- PbCl2-type cadmium difluoride: DFT (PBE) calculated E_gap 2.80 eV; vs lab value: CdF2 (Fm-3m): band gap = 7.8 eV (an indirect gap, at an unstated temperature)